Calculated properties

formula & space group & system & theory & remark & result & experiment \\
\hline
YAgSe2 & P-421m & - & DFT-r2SCAN & - & ΔE$_{f}$ -1.45 eV per atom & - \\
Al$_{2}$Zn$_{2}$Pd$_{3}$ & R-3m & - & optB86b-vdW & - & density of electronic states g(E) within roughly 0.2 eV on either side of the Fermi level 0.261 states/eV per atom & - \\
CdPb$_{2}$SeTe$_{2}$ & C2/m & neutral point defect v$_{Pb}$ (next to 1 Se and 5 Te), supercell size: 36 atoms & DFT-HSE06 & doubtful: the cells may differ in a second way, such as a distortion that only some of them made, so their differences needn't come from the stated change & computed widest DOS gap near the Fermi level E$_{F}$ 0.791 eV & - \\
Cd7Se6Te & R3m & neutral Se vacancy (site 6 of 6), 42-atom cell & DFT-r2SCAN & - & average displacement of first-nearest-neighbor atoms away from the defect site -0.113 Å; displacement d$_{max}$ of the most displaced host atom 0.916 Å & - \\
FeB-type TiSi & Pnma & (110) surface, 6.3 Å film & DFT-r2SCAN & - & density of electronic states g(E) within roughly 0.2 eV on either side of the Fermi level 0.704 states/eV per atom & - \\
Li5AlS4 & P21/m & neutral Al-on-S antisite (site 2 of 3), 40-atom cell & DFT-PBEsol & - & net magnetic moment of the simulation cell (spin only) 1 Bohr magnetons; largest on-site spin moment 0.219 Bohr magnetons & - \\
Ge$_{2}$ZnO$_{2}$Br$_{2}$ & P-1 & - & DFT-HSE06 & - & computed band gap E$_{g}$ 3.20 eV & - \\
Zr$_{4}$C$_{2}$TeSe(11-20) slab & P-6m2 & 6.9 Å thick film & HSEsol & - & computed band gap E$_{g}$ 0.00 eV & - \\
Ag$_{2}$PO$_{4}$ & Fddd & - & DFT-PBEsol & without LO-TO splitting & highest phonon wavenumber at q = 0 (without LO–TO splitting) 970 cm⁻¹ & - \\
Pt$_{2}$Mo(100) slab & Immm & 8.2 Å thick film & DFT-HSE06 & - & E$_{vac}$ − E$_{F}$ 4.93 eV & - \\
Si$_{3}$C(001) slab & Cmcm & 6.6 Å thick film & DFT-HSE06 & - & density of electronic states g(E) within roughly 0.2 eV on either side of the Fermi level 0.408 states/eV per atom & - \\
Ti$_{2}$FeLiO$_{6}$ & R3 & neutral point defect Li$_{Ti}$ (6-fold site), supercell size: 40 atoms & DFT-r2SCAN & not the ground state & net magnetic moment of the simulation cell (spin only) 17 Bohr magnetons; largest on-site spin moment 3.736 Bohr magnetons & - \\
Ti7Al & Fm-3m & neutral Ti vacancy (next to 12 Ti), 32-atom cell, Al-rich & WC & doubtful: it includes the strain energy of another functional's geometry & energy of formation 1.73 eV & - \\
GaYSr & P4/nmm & neutral point defect Y$_{Sr}$, 24 atoms per supercell, pure elements as reference & DFT-PBEsol & - & energy of formation 0.33 eV & - \\
MgHfPt14 & P4/mmm & neutral B interstitial, 32-atom cell, from the pure elements & DFT-PBEsol & - & energy of formation -0.38 eV & - \\
Ga6PNAs3Sb & Pm & - & optB88-vdW & doubtful: it includes the strain energy of another functional's geometry & mixing enthalpy with respect to Pmm2 Ga$_{6}$P$_{2}$As$_{3}$Sb and Pmm2 Ga$_{6}$N$_{2}$As$_{3}$Sb 11.81 meV atom⁻¹ & - \\
Pd$_{3}$CuIr$_{4}$ & C222 & - & DFT-r2SCAN & - & atomic volume 14.1 Å³ per atom & - \\
Sn$_{2}$IrEu(010) slab & Cmcm & 16.5 Å thick film & DFT-HSE06 & - & computed band gap E$_{g}$ 0.00 eV & - \\
W$_{2}$TiMoTe$_{8}$ & #156 & - & r²SCAN+rVV10 & - & density of electronic states g(E) within roughly 0.4 eV on either side of the Fermi level 0.231 states/eV per atom & - \\
Al$_{6}$CoFe$_{5}$ & Cmmm & - & DFT-r2SCAN & - & density of electronic states g(E) within roughly 0.4 eV on either side of the Fermi level 0.546 states/eV per atom; spin polarization near E$_{F}$ -25.49 %; largest on-site spin moment 2.300 Bohr magnetons & - \\
Pt$_{2}$RhTi$_{3}$(101) slab & P4/mmm & 10.9 Å thick film & DFT-r2SCAN & - & nearest-neighbor distance averaged over all atoms 2.637 Å; film thickness (nucleus to nucleus) 10.60 Å; smallest interatomic separation 2.474 Å & - \\
CaLa2ZrO6 & R-3 & (11-20) surface, 6.0 Å film & HISS+SOC & - & conduction band minimum below the vacuum level 1.43 eV & - \\
Sn$_{3}$GeSi$_{8}$ & P3m1 & point defect C$_{Si}$ (site 6 of 8), 1 out of 24 & DFT-r2SCAN & - & lattice parameter a 4.017 Å; unit-cell parameter c 19.80 Å; average of the 4 shortest interatomic distances from the doping site 2.133 Å; volume change per atom -2.808 % & - \\
AgCrSnSe4 & Imma & - & DFT-r2SCAN & - & magnetic moment per atom 0.43 Bohr magnetons per atom & - \\
Al$_{2}$NiSr(11-20) slab & R3m & 10.5 Å thick film & vdW-DF-cx & - & E$_{vac}$ − E$_{F}$ 3.51 eV & - \\
AuAg$_{3}$Se$_{2}$ & R32 & - & DFT-HSE06 & - & computed widest DOS gap near the Fermi level E$_{F}$ 0.623 eV; computed HOMO-LUMO gap 0.623 eV & AuAg3Se2 (I4132): band gap = 0.9 eV (powder, diffuse reflectance) \\
Al$_{5}$Ag$_{2}$RhCo$_{2}$ & Amm2 & - & vdW-DF3-opt1 & - & density of electronic states g(E) within roughly 0.4 eV on either side of the Fermi level 0.353 states/eV per atom & - \\
Sn$_{3}$Mg$_{6}$Sr$_{2}$(10-10) slab & P-62m & 7.5 Å thick film & DFT-HSE06 & - & E$_{vac}$ − E$_{F}$ 3.44 eV & - \\
In$_{2}$MgAs$_{2}$ & - & slab cut parallel to the (10-10) plane, with a thickness of about 10 Å, orientation given in the ordered crystal's own axes & DFT-HSE06 & - & computed band gap E$_{g}$ 0.00 eV & - \\
Cr3Si-type PtMo$_{3}$ & - & point defect Sn$_{Pt}$, 1 out of 8 & GAM & - & density of electronic states g(E) within roughly 0.4 eV on either side of the Fermi level 0.959 states/eV per atom & - \\
SnRh$_{3}$(111) slab & Pm-3m & 6.8 Å thick film & PBEsol+DMFT & - & maximum long-time d-shell magnetic moment in the paramagnetic phase 0.134 Bohr magnetons; maximum short-time (τ = 0) d-shell moment 1.248 Bohr magnetons; quasiparticle mass enhancement 1.222 & - \\
Nb$_{2}$TaAs & I-4 & - & DFT-r2SCAN & - & atomic volume 17.3 Å³ per atom & - \\